Computed values

1. NiCo2Fe3 in P4/mmm, no. 123, neutral point defect Fe(Co), 24-atom cell, from the pure elements: LDA formation enthalpy -0.04 eV
2. vacancy-ordered double perovskite rubidium hexachlorotellurate, neutral point defect Va(Cl), 36-atom cell, from the pure elements: TPSS (remark: doubtful: it includes the strain energy of another functional's geometry) formation enthalpy 1.70 eV
3. SbGaSe2Te in R3m, no. 160, atomically thin sheet, 1 layer: LDA (remark: doubtful: the gap is so narrow that the bands may be crossed or inverted) theoretical bandgap energy 0.06 eV
4. ZrHfSe4, atomically thin sheet: HSE06 electron affinity 4.92 eV
5. PdPtSi2 in Pmn21, no. 31, point defect Zn(Si) (site 1 of 2), 1 in 16: optB88-vdW density of states within about 0.4 eV of the Fermi energy 0.232 states/eV per atom
6. NaNbO3 in R3c, (11-20) surface, 11.0 Å film: PBEsol surface energy 0.94 J/m2
7. In3P2As (11-20) in P3m1, no. 156, 10.5 Å film: PW91 theoretical lowest direct bandgap 0.967 eV
8. ZrHf3CN3 in R3m, no. 160: PBEsol a 3.213 angstrom, cell length c 31.44 angstrom
9. pyrite-type copper disulfide, point defect Te(S), 12.5% Te: LDA density of states within about 0.4 eV of the Fermi energy 0.490 states/eV per atom
10. Au3Cr in Pm-3m, no. 221: PBEsol (remark: without LO-TO splitting) highest Γ-point phonon frequency 191 1/cm
11. SnSi5C2 (010) in Cm, no. 8, 7.1 Å film: PBE density of states within about 0.2 eV of the Fermi energy 0.212 states/eV per atom
12. ReVMo2S8 in Pmm2, no. 25, neutral point defect Mo(S) (next to 2 Mo and 1 Re), 24-atom cell, from the pure elements: SCAN (remark: doubtful: it includes the strain energy of another functional's geometry) formation enthalpy 2.81 eV
13. MgSiN2 (magnesium silicon nitride) in R3m, no. 160: LDA theoretical bandgap energy 1.51 eV; vs measured: MgSiN2 (wurtzite-type superstructure, orthorhombic, Pna21): band gap = 5.6 eV (powder, X-ray absorption and emission spectroscopy)
14. Bi2MnSe2Te2 in R3m, no. 160, atomically thin sheet, 2 layers: rev-vdW-DF2 (remark: doubtful) valence band maximum below the vacuum level 4.29 eV
15. Pt3PdGeSi3 in Pm, no. 6: PBEsol density of states within about 0.4 eV of the Fermi energy 0.254 states/eV per atom, energy of mixing ΔE_mix (reference states: Pt4GeSi3 and Pd4GeSi3, both in space group Pm) -13.08 meV atom⁻¹
16. Sn3SiC4 in P-43m, no. 215, neutral point defect Va(C), 32-atom cell: PBE (remark: doubtful: the moment doesn't fit the electron count, so bands are partly filled on this k-mesh) total spin moment ms of the cell 0.666 Bohr magnetons, largest atomic spin magnetic moment 0.061 Bohr magnetons
17. Ga4Sb3P in P-43m, no. 215: PET-OMat-S (machine-learned potential) bulk modulus B0 50 GPa
18. SnGe2Te3 (010) in Cm, no. 8, 4.3 Å film: PW91 (remark: doubtful: it includes the strain energy of another functional's geometry) surface energy 0.18 J/m2
19. InN (indium(III) nitride), (11-20) face, 9.0 Å film: r2SCAN0 valence band maximum below the vacuum level 6.37 eV
20. InCd (010) in Cmmm, no. 65, 4.7 Å film: PBEsol (remark: doubtful) density of states at the Fermi level 0.678 states/eV per atom
21. Ta2AgLiO6 in R3, no. 146, point defect Cu(Ag), 1 in 4: PET-MAD-S 1.6 (machine-learned potential) substitution energy E_sub -0.03 eV
22. In2NAs (11-20) in R3m, no. 160, 3.9 Å film: PBEsol mean NN distance 2.202 angstrom, distance between the top and bottom atomic planes of the slab 3.084 angstrom, smallest interatomic separation 2.069 angstrom
23. GaB3P4 in P-43m, no. 215: PBEsol enthalpy of formation -0.22 eV per atom
24. TiHfBrCl7 in P1, no. 1: PET-MAD-S 1.6+D3(BJ) (machine-learned potential) Hill shear modulus 7.13 GPa, VRH-averaged elastic modulus E 17.90 GPa, highest zone-center phonon frequency of the computed cell 447.9 1/cm, energy of mixing ΔE_mix (reference states: HfTiCl8 and HfTiBr8, both in space group P2) 3.303 meV atom⁻¹